DFT results

DFT (PBE) run on trigonal Al2Nb3HfC2 (P3m1, trigonal), neutral Nb_Hf, 32-atom cell finished: DOS near EF (about ±0.4 eV) = 0.367 states/eV per atom
DFT (PBE) run on monoclinic AlGaInP3 (Cm, monoclinic) finished: shortest nearest-neighbor distance = 2.377 Å
DFT (PBE) run on NaBiSeTe (R3m), (11-20) surface, 4.4 Å film finished: electron affinity (EA) = 3.12 eV
WC run on (110)-oriented orthorhombic CuPt3 surface (Pmmm, orthorhombic), 6.8 Å film finished: DOS near EF (about ±0.2 eV) = 1.609 states/eV per atom
DFT (PBE) run on cubic PdSe2, P_Se, 1 in 16 finished: lattice constant a = 6.239 Å, mean distance between the dopant and its 4 nearest neighbours = 2.419 Å, volumetric strain based on volume per atom = -1.370 %
r2SCAN meta-GGA run on WNbS3Se, Cl_Se in a sheet, 25% Cl (remark: doubtful) finished: vacuum work function = 5.93 eV
DFT (PBEsol) run on (100)-oriented orthorhombic ZnCd2S2Se surface (Imm2, orthorhombic), 6.1 Å film finished: electron affinity (EA) = 4.04 eV
DFT-LDA run on InSbTe3 (R3m), sheet, 2 layers (remark: doubtful) finished: vacuum work function = 4.78 eV
LAK run on Ti2P (P31m), Se substituting for P (site 2 of 2), 1 in 9 (remark: doubtful: it includes the strain energy of another functional's geometry) finished: ΔE_sub = 1.24 eV
DFT (PBE) run on (100)-oriented orthorhombic Si2CGe surface (Pmn21, orthorhombic), 5.1 Å film finished: DOS near EF (about ±0.2 eV) = 0.450 states/eV per atom
DFT (PBEsol) run on monoclinic HfCdO3 (Cm, monoclinic), neutral V_Hf (7-fold site), 30-atom cell, from the pure elements (remark: doubtful: it includes the strain energy of another functional's geometry) finished: E_form = 13.51 eV
r2SCAN meta-GGA run on (11-20)-oriented rhombohedral AlGa3P2As2 surface (R3m, rhombohedral), 3.9 Å film finished: electron affinity (EA) = 3.69 eV
r2SCAN meta-GGA run on TiNbSi4 (Amm2), neutral Nb-on-Ti antisite, 30-atom cell finished: average nearest-neighbor outward relaxation at the defect site = 0.029 Å, maximum host-atom displacement = 0.043 Å
optB88-vdW run on (110)-oriented monoclinic NiFeS4 surface (P2/m, monoclinic), 5.4 Å film (remark: doubtful) finished: vacuum work function = 4.89 eV
DFT (PBE) run on (001)-oriented rock-salt HfN surface (Fm-3m, cubic), 6.8 Å film finished: γ_surf = 1.45 J/m²
PET-OMat-S (machine-learned potential) run on hexagonal ordered Sn0.25Si0.75 (P-6m2, hexagonal), neutral V_Sn, 32-atom cell, Si-rich finished: E_form = 2.10 eV
DFT (PBEsol) run on (11-20)-oriented trigonal ordered In0.5Ga0.5Sb surface (P3m1, trigonal), 11.1 Å film finished: γ_surf = 0.40 J/m²
HSE06 hybrid DFT run on (100)-oriented tetragonal GaPO4 surface (I-4, tetragonal), 4.9 Å film finished: electron affinity (EA) = 4.60 eV
r2SCAN meta-GGA run on (100)-oriented tetragonal MoWAl surface (I4mm, tetragonal), 6.5 Å film finished: mean nearest-neighbour distance = 2.546 Å, distance between the top and bottom atomic planes of the slab = 5.240 Å, shortest nearest-neighbor distance = 2.467 Å
HSE06@PBE run on (11-20)-oriented rhombohedral PbCaS2 surface (R-3m, rhombohedral), 4.1 Å film finished: E_vac − E_VBM = 5.50 eV
DFT-LDA run on TiMoS4 (P-6m2), Hf substituting for Ti, 1 in 4 finished: DOS near EF (about ±0.4 eV) = 0.216 states/eV per atom
DFT (PBE) run on monoclinic ordered NbAs0.5P0.5 (Cm, monoclinic), neutral V_As (site 2 of 3), 36-atom cell, from the pure elements finished: E_form = 3.66 eV
PET-MAD-S 1.6 (machine-learned potential) run on epsilon-Cu3Sn (Pmmn) finished: average volume per atom = 14.0 Å^3/atom; vs experiment: volume 14.05 Å³/atom (diffraction)
vdW-DF-cx run on PbSiGeC (I212121) (remark: doubtful: it includes the strain energy of another functional's geometry) finished: energy of mixing ΔE_mix (reference states: PbSiGe2 and PbSiC2, both in space group P-4m2) = 104.3 meV per atom